First-principles data

According to DFT (PBEsol), Mo₆SnGa (P4/mmm) has a bulk modulus B_0 of 233 GPa.
At the DFT (r2SCAN) level, BaLaTi₂C₅ (P4/mmm) shows a formation enthalpy of 0.30 eV per atom.
According to DFT (PBEsol), Mo₄Mn₅CrFe₂ (C2/m) has a bulk modulus B_0 of 305 GPa.
According to DFT (LDA), triiron aluminide (Fe₃Al) (Fm3̄m) has an orbital moment m_orb of the most strongly magnetic element of 0.038 μ_B.
At the HISS level, Mn3Si (Pm-3n) shows a D(E) averaged from about 0.2 eV below to about 0.2 eV above E_F of 0.326 states/eV per atom, a spin polarisation of the electronic states near the Fermi level of 30.42 % and a largest atomic spin magnetic moment of 4.208 μ_B. In the lab, Mn3Si (Fm-3m) shows an ordered moment of 1.72 μB (single crystal, for Mn, single-crystal neutron diffraction).
At the hybrid DFT (HSE06) level, Co₂Ag₂Sn₃ (Amm2) shows a total magnetic moment per atom of 0.48 μ_B/atom.
According to hybrid DFT (HSE06), ordered Mo₀.₅W₀.₅Ir₂In (P4/mmm) (remark: doubtful: it includes the strain energy of another functional's geometry) has a formation enthalpy of -0.30 eV per atom.
According to r2SCAN+rVV10, ZnSnSSe (P6₃mc) (biaxially strained by +1% in the (0001) plane) has a unit cell dimension a of 3.965 Å, a length of lattice vector c of 15.56 Å, a density of 4.626 g cm⁻³, a mean nearest-neighbour distance of 2.498 Å, a shortest Sn–neighbor distance in the first coordination shell of 2.626 Å and a longest Sn bond length in the first coordination shell of 2.794 Å.